First-principles data

We ran TM on W$_5$Fe in P4/mmm and found that its magnetic moment is 0.37 μB per atom.

We ran DFT-PBEsol on Fe$_2$AuC in C2/m and found that its magnetic moment is 0.83 μB per atom.

When Heusler Co$_2$MnGa in Fm-3m is calculated with LDA+SOC, the magnetic moment is 1.01 μB per atom. When it is measured, the saturation moment per atom is 1.012 μB (L21 full Heusler (Cu2MnAl type), magnetometry).

We ran DFT-HSE06 on B2 ZnMn in Pm-3m and found that its magnetic moment is 2.06 μB per atom.

When ThCr2Si2-type LaCo$_2$P$_2$ (P = 4 GPa) is calculated with DFT (LDA), the magnetic moment is 0.17 μB per atom. When LaCo2P2 (I4/mmm) is measured, the net moment is 0.184 μB/atom (at 2 K, from Arrott plots of the magnetisation, on a single crystal).

We ran r2SCAN+rVV10 on MnPd$_5$ in Cmmm and found that its magnetic moment is 0.93 μB per atom.

When FeCu$_2$Ga$_4$ in I4/mmm (using the FeCu$_2$Al$_4$ cell parameters) is calculated with optB86b-vdW, the magnetic moment is 0.08 μB per atom.

We ran PBEsol+SOC on CuCl3 in C2/m and found that its magnetic moment is 0.00 μB per atom.

We ran N12 on CrTiSi3C5 in P3m1 (+1% biaxial strain in the (0001) plane) and found that its magnetic moment is 0.20 μB per atom.

We ran DFT-r2SCAN on NiCo$_5$ in P2/m (using the NiCu$_5$ cell parameters) and found that its magnetic moment is 1.67 μB per atom.

When L10 iron platinum is calculated with r2SCAN-L, the magnetic moment is 1.69 μB per atom. When it is measured, the net moment is 1.7 μB/atom.

When cubic perovskite SrFeO3 in Pm-3m is calculated with BEEF-vdW, the magnetic moment is 0.70 μB per atom. Experiment gives SrFeO3 (Pm-3m) a saturation moment per atom of 0.7 μB (in a saturating field, 4 K, pulsed-field magnetization along [111]).